DFT results

1. Sr$_2$PdNiAs$_4$ [Pm], $\mathrm{Pt_{Pd}}$, sublattice concentration 1/4: HSE03 density of states within about 0.4 eV of the Fermi level 0.323 states/eV per atom
2. Ga$_3$PAsSb [P1], neutral $\mathrm{Cu_{i}}$, 24 atoms per supercell: HSE06 theoretical gap between filled and empty levels 0.000 eV
3. Fr2TeS2 [Cmc21]: PET-MAD-S 1.6 (machine-learned potential) formation energy -0.95 eV/atom
4. CuInTe2 [Pmn21], (100) surface, 4.4 Å film: HISS+SOC theoretical band gap 1.68 eV; vs experimental value: bulk CuInTe2 (I-42d): band gap = 1.06 eV
5. Mn$_2$AuC (11$\bar{2}$0) [R$\bar{3}$m], 4.3 Å thick film: r2SCAN (remark: doubtful) surface energy 1.80 J/m2
6. CaCuIn [P-62m]: r2SCAN-L density of states within about 0.2 eV of the Fermi level 0.547 states/eV per atom
7. ordered BaMgAgAl$_{0.5}$Ga$_{0.5}$ [Pm]: PBEsol volume 27.9 Å³/atom
8. Sc$_5$Fe (110) [C2/m], 12.2 Å thick film: r2SCAN+rVV10 theoretical band gap 0.00 eV
9. K5AuI4 [I4/mmm], (100) surface, 9.8 Å film: LDA theoretical smallest direct gap 2.824 eV
10. Ga$_{10}$Al$_6$PSe$_{13}$S$_2$ [P3m1], middle pair: HSE06+D3(BJ) (remark: doubtful: it includes the strain energy of another functional's geometry) interaction energy of the pair (negative for attraction) -0.252 eV
11. K$_2$Ti$_2$O$_5$ (010) [C2/m], 7.5 Å thick film: HSE06 theoretical band gap 5.33 eV
12. Ti$_3$Ru$_2$Cu [P4/mmm], $\mathrm{Mn_{Cu}}$, sublattice concentration 1/4: HSE06 density of states within about 0.4 eV of the Fermi level 0.440 states/eV per atom
13. ScTiNi (001) [Pnma], 7.3 Å thick film: PBEsol density of states within about 0.2 eV of the Fermi level 1.377 states/eV per atom
14. Pb$_5$CdS$_6$ [P$\bar{3}$m1], neutral $\mathrm{V_{S}}$ (site 2 of 3), 36 atoms per supercell: HSE06 theoretical widest gap near the Fermi level 0.791 eV, theoretical gap between filled and empty levels 0.791 eV
15. Cs$_2$MgSnTe$_4$ [I$\bar{4}$2m], $\mathrm{Ba_{Cs}}$, sublattice concentration 1/8: r2SCAN substitution energy -0.61 eV
16. CrNbCN (11$\bar{2}$0) [R3m], 7.6 Å thick film: HSE06 density of states within about 0.2 eV of the Fermi level 0.180 states/eV per atom, spin polarisation near the Fermi level 2.33 %, largest spin moment on one atom 2.448 μB
17. HfZrCN (11$\bar{2}$0) [P3m1], 6.4 Å thick film: HSE06 (remark: doubtful: it includes the strain energy of another functional's geometry) surface energy 2.91 J/m2
18. YSc$_4$AlN$_6$ [Cm], neutral $\mathrm{Y_{Sc}}$ (site 2 of 4), 24-atom simulation cell, with respect to the elemental phases: r2SCAN formation energy 1.09 eV
19. Rb$_2$LiAlF$_6$ (11$\bar{2}$0) [P$\bar{3}$m1], 8.8 Å thick film: SevenNet-l3i5 (machine-learned potential) surface energy 0.29 J/m2
20. Ru$_2$NiAl$_3$ (110) [P4/mmm], 6.3 Å thick film: PBEsol surface energy 2.31 J/m2
21. K$_4$AuCuAs$_2$ [C2/m], $\mathrm{Cd_{Au}}$, sublattice concentration 1/4: r2SCAN (remark: doubtful: the k-mesh, or the interpolation on it, may be too coarse) mean distance from the doped site to its 2 nearest neighbours 2.565 Å
22. ε-In$_2$S$_3$, $\mathrm{Au_{In}}$, sublattice concentration 1/12: PBEsol substitution energy 2.34 eV
23. CsRbHCl (11$\bar{2}$0) [R3m], 9.1 Å thick film: PBEsol electron affinity 0.82 eV
24. Ba$_4$SrB$_3$N$_6$ [Im$\bar{3}$m]: HSE06 density of states within about 0.4 eV of the Fermi level 0.397 states/eV per atom
25. Mn2InTaO6 [R3], Pb substituting for In, 1 in 4: TM net spin moment of the cell 1 μB, largest spin moment on one atom 4.409 μB
26. HgSbP [P3m1], Bi substituting for Sb, 1 in 9: MS0 substitution energy 0.14 eV
27. L12 MnNi$_3$ [Pm$\bar{3}$m], $\mathrm{Mo_{Ni}}$, Mo doping level: 16.7%: r2SCAN+rVV10 (remark: doubtful) net spin moment of the cell 7.394 μB, largest spin moment on one atom 3.313 μB
28. CaLaInGa (110) [F$\bar{4}$3m], 5.3 Å thick film: MVS theoretical band gap 0.00 eV
29. PtNi$_6$Ge [P$\bar{6}$m2], neutral $\mathrm{Pt_{Ni}}$ (site 1 of 2), 24 atoms per supercell: r2SCAN (remark: doubtful) net spin moment of the cell 8.314 μB
30. ScAgSe$_2$ [P$\bar{4}$2$_1$m]: vdW-DF theoretical band gap 0.60 eV
31. K2NaScF6, (100) film, about 12 Å thick, with Br for the outermost F: HISS theoretical smallest direct gap 5.763 eV
32. ordered Mg$_{0.25}$Zn$_{0.75}$Se$_{0.25}$Te$_{0.75}$ [Pmm2]: PBEsol shear modulus (Hill average) 20.73 GPa, Young's modulus (Hill average) 54.54 GPa, Poisson's ratio (Hill average) 0.316, longitudinal speed of sound in a polycrystal 3.876 km/s, transverse speed of sound in a polycrystal 2.011 km/s, elastic Debye temperature 221.7 K